* Cs3SeS4 in P-1, no. 2: r2SCAN+rVV10 volume 36.2 Å³ per atom
* ScCu4In in F-43m: LDA net moment 0.00 μB per atom
* Ba6Ca2ZnSe3O18 in P-3m1: HSE06 net moment 0.00 μB per atom
* CuHgBeAlTe4 in I-4, no. 82, H in an interstitial position (H_i): the study of a defect (r2SCAN+rVV10, against HSE06's band edges) defect's formation energy in mid-gap, under the growth that favours it 1.66 eV
* low-temperature Ni3Sn2: HSE06 energy of formation -0.29 eV per atom [experimental value: Ni3Sn2 (phase not stated): formation enthalpy = -155 kJ/mol (293 K)]
* Sc7Ge2S6 in Fm-3m: r2SCAN bulk modulus 84 GPa
* RhRu3Te8 in R-3, no. 148: r2SCAN shear modulus 79 GPa, Young's modulus 193 GPa
* α-Hg3S2Cl2 in I2_13, no. 199: r2SCAN+rVV10 density 6.84 g/cm³, energy above competing phases -60 meV/atom, cohesive energy 2.11 eV/atom [experimental value: density = 6.9 g/cm³ (α (corderoite), body-centred cubic, from X-ray cell)]
* Y2Pd2O7 in Fd-3m, (111) surface: r2SCAN+rVV10 (remark: may be polar) surface energy 1.82 J/m²
* Sc2CuAs in Cmcm, no. 63, (101) surface: r2SCAN surface energy 0.94 J/m²
* Hf5Te4 in I4/m, no. 87: r2SCAN net moment 0.00 μB per atom
* Ni3Sn in Pmmn, no. 59: r2SCAN bulk modulus 187 GPa
* Ca2Pt(OH)2S2 in C2/m, no. 12: r2SCAN volume 17.6 Å³ per atom
* Al in Pm, no. 6: r2SCAN volume 17.0 Å³ per atom [experimental value: Al (Fm-3m): volume = 16.41 Å³/atom (diffraction)]
* BiScO4 in P-1, no. 2: r2SCAN+rVV10 bulk modulus 155 GPa
* Ni(NO3)2 in R-3: r2SCAN+U+rVV10 shear modulus 24 GPa, Young's modulus 64 GPa
* HfOI2 in Immm, no. 71: r2SCAN bulk modulus 29 GPa
* LaAlP2 in Pnma, no. 62: HSE06 computed least direct gap 0.71 eV
* RbVMoO6 in Pnma, no. 62: r2SCAN density 3.98 g/cm³, energy above competing phases 19 meV/atom, cohesive energy 5.46 eV/atom
* AcAlN2 in Pmmn: r2SCAN energy of formation -1.38 eV per atom
* Ga2GeTe2 in P-3m1, no. 164, (10-18) surface: r2SCAN+rVV10 (remark: may be polar) surface energy 0.54 J/m²
* Cd15PdTe15 in Pmn2_1, no. 31: r2SCAN density 5.78 g/cm³, energy above competing phases 33 meV/atom, cohesive energy 2.28 eV/atom
* K2Ca6As in P-3m1, no. 164: r2SCAN+rVV10 density 1.56 g/cm³, energy above competing phases 122 meV/atom, cohesive energy 2.29 eV/atom, states at Fermi level 0.67 per eV per atom
* LiCdAl3As4 in P-43m: r2SCAN shear modulus 38 GPa, Young's modulus 95 GPa